{"compound": "V3W2Al", "space_group": "P4/mmm, tetragonal", "method": "AM05", "cell volume per atom [Å³/atom]": 14.2}
{"compound": "SiSSe", "space_group": "I-4m2, tetragonal", "method": "r²SCAN+D3(BJ)", "cell volume per atom [Å³/atom]": 22.9}
{"compound": "MgCdZnSe2S", "space_group": "P1", "method": "GGA-PBEsol", "cell volume per atom [Å³/atom]": 24.3}
{"compound": "TiRhCoTl", "space_group": "F-43m, cubic", "method": "WC", "DOS within ~0.2 eV of E_F [states/eV per atom]": 0.526, "⟨v_F⟩ [10⁵ m/s]": 3.147, "electron spin polarization in an energy window around E_F [%]": 55.67, "largest atomic spin magnetic moment [μB]": 0.922}
{"compound": "MgIn2S3", "space_group": "P-3m1, trigonal", "system": "on the lattice of MgY2S3", "method": "PBEsol+U", "calculated band gap E_g [eV]": 0.00}
{"compound": "CO2 (carbon dioxide)", "space_group": "P4_2/mnm, tetragonal", "system": "at 1.5 GPa", "method": "optB88-vdW", "remark": "doubtful", "reciprocal of the direction-averaged inverse hole effective mass [m0]": 2.424}
{"compound": "CaMnF6", "space_group": "P312, trigonal", "method": "vdW-DF-cx", "net magnetization [μB per atom]": 0.38}
{"compound": "CaGeSeO6", "space_group": "P312, trigonal", "method": "SevenNet-l3i5 (machine-learned potential)", "enthalpy of formation [eV per atom]": -1.59}
{"compound": "PtAgBr6", "space_group": "C2/m", "method": "optB88-vdW", "enthalpy of formation [eV per atom]": -0.73}
{"compound": "CaNi2As2", "space_group": "P4/nmm, tetragonal", "system": "-3% biaxial strain in the (001) plane", "method": "GGA-PBEsol", "energy difference ΔE with respect to the unstrained lattice [meV per atom]": 13.99, "average of the two in-plane principal stresses (tension taken as positive) [GPa]": -4.623}
{"compound": "Sc4ZrCd5", "space_group": "P4/mmm, tetragonal", "method": "r²SCAN", "elastic tensor component C33 [GPa]": 96.64, "elastic tensor component C44 [GPa]": 66.05, "ν_H": 0.295, "longitudinal sound velocity v_l (polycrystalline) [km/s]": 4.470, "shear sound speed (polycrystalline) [km/s]": 2.411, "Debye temperature Θ_D from the average sound velocity [K]": 287.0}
{"compound": "Ti2VMo2", "space_group": "R-3m", "system": "at 2 GPa", "method": "r²SCAN", "calculated band gap E_g [eV]": 0.00}
{"compound": "CaIrSn2", "space_group": "Cmcm", "method": "PET-OMat-S (machine-learned potential)", "cell volume per atom [Å³/atom]": 22.9}
{"compound": "Tl3ErV2O8", "space_group": "P-3m1, trigonal", "method": "GGA-PBEsol", "cell volume per atom [Å³/atom]": 16.5}
{"compound": "GeSi2O6", "space_group": "C222, orthorhombic", "system": "-0.8% biaxial strain in the (001) plane", "method": "GGA-PBEsol", "cell volume per atom [Å³/atom]": 14.8}
{"compound": "CaO6I2", "space_group": "C2/c", "method": "MACE-MPA-0 (machine-learned potential)", "G_H [GPa]": 10.02, "aggregate Young's modulus Y (VRH) [GPa]": 25.98, "ν_H": 0.296, "longitudinal sound velocity v_l (polycrystalline) [km/s]": 2.839, "shear sound speed (polycrystalline) [km/s]": 1.527, "Debye temperature Θ_D from the average sound velocity [K]": 198.4}
{"compound": "GeCl3F3Si", "space_group": "C2/m, monoclinic", "method": "r²SCAN+D3(BJ)", "ρ_calc [g/cm^3]": 2.375, "avg. NN distance r_NN [angstrom]": 1.866, "lattice parameter a [angstrom]": 12.95, "unit-cell parameter b [angstrom]": 9.472, "unit cell dimension c [angstrom]": 6.040, "lattice parameter β (conventional cell) [degrees]": 94.69}
{"compound": "Ag6Si2O7", "space_group": "P2/c", "system": "+3% uniaxial strain along [010], other dimensions held", "method": "r²SCAN0", "calculated minimum direct band gap [eV]": 2.719, "median photon energy hν for optical transitions [eV]": 8.707}
{"compound": "PrAg2In", "space_group": "Fm-3m", "experiment": "volume = 22.13 Å³/atom (diffraction)", "method": "r²SCAN", "remark": "not the ground state; doubtful: the run may have ended in a false, metastable or unconverged electronic or spin state", "cell volume per atom [Å³/atom]": 22.7}
{"compound": "Gd2CN2O2", "space_group": "P-3m1, trigonal", "method": "r²SCAN", "largest atomic spin magnetic moment [μB]": 6.849}
{"compound": "In2Cu2BiSb", "space_group": "P-4m2, tetragonal", "system": "at 2 GPa", "method": "MS-B86bl", "remark": "doubtful: the k-mesh, or the interpolation on it, may be too coarse", "DOS within ~0.2 eV of E_F [states/eV per atom]": 0.492}
{"compound": "Ag3AlS4", "space_group": "Pc, monoclinic", "method": "r²SCAN", "ρ_calc [g/cm^3]": 4.526, "avg. NN distance r_NN [angstrom]": 2.334, "lattice parameter a [angstrom]": 6.865, "unit-cell parameter b [angstrom]": 8.004, "unit cell dimension c [angstrom]": 6.758, "lattice parameter β (conventional cell) [degrees]": 108.9}
{"compound": "Sc2Hg3Sb4", "space_group": "P-43m, cubic", "system": "+1.2% uniaxial strain along [110]", "method": "r²SCAN", "reciprocal of the direction-averaged inverse hole effective mass [m0]": 0.137, "energy difference ΔE with respect to the unstrained lattice [meV per atom]": 0.525, "stress along the uniaxial loading direction (positive for tension) [GPa]": 0.457}
{"compound": "Li2SnGeSe4", "space_group": "I-42m", "method": "GW (G0W0 from HSE06)", "calculated band gap E_g [eV]": 2.17}